Crystal & Symmetry & System & experiment & Theory & Remark & Volume per atom [A^3/atom] \\
\hline
Sc3GaAl2N6 & Amm2 & -2.4% biaxial strain in the (100) plane & - & DFT-PBEsol & - & 11.4 \\
HfTi2VO8 & Pmmm & +1% uniaxial strain along [001] & - & MACE-MPA-0 (machine-learned potential) & - & 11.2 \\
Al4PAs3 & #156 & - & - & DFT (LDA) & - & 21.7 \\
NbSi2C3 & #119 & ε_[001] = -2%, uniaxial & - & PET-OMat-S (machine-learned potential) & - & 11.7 \\
InAlB2As4 & #160 & - & - & PET-MAD-S 1.6 (machine-learned potential) & - & 19.3 \\
lithium manganese tantalum oxide (Li2MnTa3O8) & #160 & ε_[0001] = +3%, uniaxial & - & DFT-PBE & - & 11.9 \\
scandium niobium oxide (ScNbO4) & #115 & external pressure of 10 GPa & - & DFT-PBE & - & 10.3 \\
Ni4GeSn & #187 & external pressure of 2.5 GPa & - & PET-OMAD-S (machine-learned potential) & - & 12.3 \\
gallium indium phosphide (GaIn6P7) & #160 & - & - & DFT-PBEsol & - & 24.6 \\
lead manganese oxide (PbMnO3) & #194 & - & - & DFT-PBE & - & 13.1 \\
hexagonal ZnTe & #186 & - & volume 27.59 Å³/atom (diffraction) & DFT (LDA) & - & 26.7 \\
gadolinium indium carbide (Gd3InC) & #221 & - & - & SevenNet-0 (machine-learned potential) & - & 24.7 \\
HfRu2N3 & P-3m1 & - & - & DFT-PBE & - & 10.3 \\
niobium selenide (Nb2Se5) & #139 & external pressure of 1 GPa & - & GFN1-xTB (tight binding) & doubtful: it relaxed to a cell whose proportions differ from the given one's by over 8% & 36.6 \\
In & #166 & - & In (I4/mmm): volume 25.49 Å³/atom (diffraction) & SevenNet-l3i5 (machine-learned potential) & doubtful: it relaxed to a cell whose proportions differ from the given one's by over 8% & 27.7 \\
Hf3P2S3 & #189 & (0001) biaxial strain, ε = +0.5% & - & DFT-PBE & - & 19.7 \\
ZrSiO4 & #115 & - & ZrSiO4 (I41/amd): volume 10.86 Å³/atom (diffraction) & DFT-r2SCAN & - & 10.3 \\
cubic perovskite KMnF3 & #221 & - & volume 14.68 Å³/atom (240 K, diffraction) & SevenNet-0 (machine-learned potential) & - & 15.5 \\
SiGe & #8 & (001) biaxial strain, ε = -1.6% & - & GFN1-xTB (tight binding) & - & 22.6 \\
intermetallic Ta2AgCu3 & #156 & - & - & DFT-PBEsol & - & 14.7 \\
magnesium zinc oxide (MgZnO2) & #156 & ordered P3m1 structure with 17% unlike-atom pairs & - & DFT-PBE & - & 12.3 \\
lithium yttrium silver phosphide (LiYAgP2) & #47 & ε_[010] = -2%, uniaxial & - & vdW-DF-cx & - & 17.2 \\
scandium oxide (Sc2O3) & #160 & - & Sc2O3 (Ia-3): volume 11.92 Å³/atom (diffraction) & rigid-ion Morse (force field) & - & 12.7 \\
Nb2CN & #123 & ε_[100] = +3%, uniaxial & - & DFT-r2SCAN & - & 11.1 \\